Simulation summary

Task: estimate the r2SCAN+D4 result for arsenous iodide in Fdd2, No. 43.
Answer: volume 39.6 Å³/atom
As measured, AsI3 (R-3) has a volume of 40.19 Å³/atom (diffraction).